Q: What does r2SCAN give for the (0001) face of Ta12Nb3Hg3N7 (P-31m)?
A: The surface energy σ is 0.8 J/m^2.

Task: estimate the r2SCAN result for the (101) surface of NiPtSi2 (Pmn21) (no spin).
Answer: surface energy σ 1.4 J/m^2

Task: estimate the r2SCAN result for the (021) face of VW (Cmmm).
Answer: surface energy σ 3.4 J/m^2

Task: estimate the HSE06 result for LaYI2Cl4 (R32).
Answer: theoretical band gap 4.7 eV

Task: estimate the r2SCAN result for LiAgCl2 (R-3m).
Answer: ρ 4.01 g/cm3, E_compound − E_competing phases 20 meV per atom and cohesive energy 3.08 eV atom⁻¹

Q: What does r2SCAN give for Li2Nd2Ge3 (Cmcm)?
A: The enthalpy of formation is -0.8 eV atom⁻¹.

Q: What does r2SCANh give for Ga15Al16Ge2As31 (R3m)?
A: The cell volume per atom is 23 A^3/atom.

Task: estimate the r2SCAN+rVV10 result for NiNb7S16 (P2/m).
Answer: cell volume per atom 19 A^3/atom

Q: What does r2SCAN give for the (21-30) face of Nb12SnSi5C6 (P-62m)?
A: The surface energy σ is 2.1 J/m^2.

Task: estimate the r2SCAN result for Re2P (Pnma).
Answer: cell volume per atom 14 A^3/atom
As measured, it has a volume of 13.62 Å³/atom (diffraction).

Q: What does r2SCAN+rVV10 give for the (111) face of Gd3Ir (Pnma)?
A: The surface energy σ is 1.2 J/m^2.

Task: estimate the r2SCAN result for the (100) surface of LaCoGe3 (I4mm) (no spin).
Answer: surface energy σ 1.1 J/m^2

Task: estimate the r2SCAN result for SmNiSn (Pnma) (remark: 4f moments left out).
Answer: net magnetization 0.0 Bohr magnetons per atom

Task: estimate the r2SCAN result for Tl3Ga9O2S13 (P-6).
Answer: shear elastic modulus 18 GPa and Young's modulus E 46 GPa

Task: estimate the r2SCAN result for Lu7AgGe4O20 (P1).
Answer: cell volume per atom 13 A^3/atom

Task: estimate the r2SCAN result for the (11-20) face of TaFeIr2Al2 (P-3m1).
Answer: E_vac − EF 4.7 eV